Calculations on rock salt rubidium hydride (Fm-3m, no. 225) with PBE yield a V/N of 27.7 Å³/atom. In experiments on it, the volume is 27.50 Å³/atom (diffraction).
With PBE, we obtain for half-Heusler ZrNiGe a V/N of 17.0 Å³/atom.